Li2CuAlN2 in Pmn21 by DFT-PBEsol → DOS within ~0.4 eV of EF 0.037 states/eV per atom
VTaGe2 in Pmm2 by MS2 → DOS within ~0.2 eV of EF 0.508 states/eV per atom, mean Fermi speed 4.617 10⁵ m/s
SnC2O6 in C2 by DFT (LDA) → conduction-band effective mass 0.69 m_0
2H-tungsten(IV) selenide by rVV10 → mean atomic volume 21.5 A^3/atom [experimental value: volume = 20.26 Å³/atom (diffraction)]
CsBaBr3 in Pnma by DFT-PBEsol → polycrystalline transverse sound velocity 1.214 km s⁻¹, Debye characteristic temperature from elastic data 118.3 K
PHF2 in P212121 by rev-vdW-DF2 (remark: doubtful) → conduction-band effective mass 0.99 m_0
Ru3Co in P-6m2 by DFT-PBEsol → product of resistivity and electron mean free path, averaged over directions 5.232 10⁻¹⁶ Ω m²
Mn3NiAs in P4/mmm by DFT-PBEsol (remark: not the ground state) → DOS within ~0.2 eV of EF 0.799 states/eV per atom, near-EF spin polarization -50.14 %
MnZnCo4S8 in F-43m by DFT-PBE → mean atomic volume 15.9 A^3/atom
NbWV2O8 in P2/m, +1.5% uniaxial strain along [100] by DFT-PBE → net spin moment 0.34 μB per atom
ordered Si0.5Ge0.5O2 in P1, at p = 2 GPa by DFT (r2SCAN) (remark: doubtful) → harmonic mean of the directional hole effective masses 3.211 m_0
VSi3 in Pm-3n, on the lattice of VGe3 by DFT-PBE → DOS within ~0.2 eV of EF 0.563 states/eV per atom, near-EF spin polarization -54.55 %, maximum local spin moment 1.286 μ_B
GaAl2N3 in P3m1, +0.5% equibiaxial strain in (0001) by PET-MAD-S 1.6 (machine-learned potential) → mean atomic volume 10.8 A^3/atom
rh-diindium trioxide by DFT-PBE → calculated band gap 0.94 eV [experimental value: optical gap = 3.7 eV (corundum (α))]
Ga7AlP3As5 in Cm, uniaxially strained by +1.5% along [001] by DFT-PBE → lattice parameter a 26.17 Å, lattice parameter b 3.985 Å, c-axis length 7.024 Å, density 4.475 g/cm³, ⟨dNN⟩ 2.429 Å, distance from arsenic to the closest atom in its first coordination shell 2.466 Å
TaS4 in P4/mcc by DFT-PBE → frequency of the lowest Γ-point optical mode (negative values denote imaginary frequencies) 124.7 cm⁻¹
NbW2CN2 in Cm, -0.75% equibiaxial strain in (001) by WC → DOS within ~0.2 eV of EF 0.302 states/eV per atom
cadmoselite (cadmium(II) selenide), uniaxially strained by -1% along [0001] by PBEsol+D3(BJ) (remark: without LO-TO splitting) → ω_max(Γ) 203 cm⁻¹
MoNbRe2 in C2/m by SevenNet-0 (machine-learned potential) (remark: without LO-TO splitting) → ω_max(Γ) 203 cm⁻¹
lead zirconate titanate 50/50 (Pb2ZrTiO6) in P4/mmm by SevenNet-0 (machine-learned potential) → frequency of the lowest Γ-point optical mode (negative values denote imaginary frequencies) -280.8 cm⁻¹
InGa3Se2S2 in P3m1, -2.25% biaxial (0001) strain at constant perpendicular cell length by PBE0 → calculated band gap 2.71 eV
Sc3Ta3Cd2 in P-4m2 by DFT-PBE → ΔEf 0.13 eV/atom
stannic sulfide (SnS2) in Fd-3m, +1.5% equibiaxial strain in (001) by DFT-PBE → strain energy 1.970 meV per atom, mean in-plane normal stress in the tension-positive convention 0.884 GPa
MgSbSe3 in R-3 by PBE+D3 (remark: doubtful) → conduction-band effective mass 0.15 m_0
manganese mononitride (MnN) in Fm-3m by hybrid DFT (HSE06) → maximum local spin moment 3.689 μ_B [experimental value: MnN (theta-MnN, tetragonally distorted NaCl type, I4/mmm): ordered moment = 3.3 μB (for Mn, 300 K, neutron powder diffraction)]
L12 PdAu3 by DFT (LDA) → ΔEf -0.07 eV/atom [experimental value: PdAu3 (alloy, Fm-3m): formation enthalpy = -32 kJ/mol, or -0.082 eV/atom (298 K, direct reaction calorimetry)]
Pt3PdGeSi3 in Pm, -0.5% biaxial strain in the (010) plane by DFT (r2SCAN) → DOS within ~0.2 eV of EF 0.226 states/eV per atom, strain energy 0.582 meV per atom, mean in-plane normal stress in the tension-positive convention -1.251 GPa
ordered W0.875Mo0.125 in P-4m2 by DFT (r2SCAN) → DOS within ~0.2 eV of EF 0.303 states/eV per atom
CaTlBi in F-43m by DFT (r2SCAN) → mean atomic volume 34.9 A^3/atom
NbSnSe2Te2 in P2/m by DFT (LDA) → DOS within ~0.2 eV of EF 0.445 states/eV per atom
PdNi3Si4 in Pm, +0.5% uniaxial strain along [100] by DFT-PBE → DOS within ~0.2 eV of EF 0.316 states/eV per atom, strain energy 0.167 meV per atom, uniaxial stress (tension positive) 1.005 GPa
Mg2CdZnS4 in P4mm by DFT-PBE → density 3.995 g/cm³, ⟨dNN⟩ 2.580 Å, lattice parameter a 3.733 Å, c-axis length 10.58 Å, mean first-shell distance at the S site 2.639 Å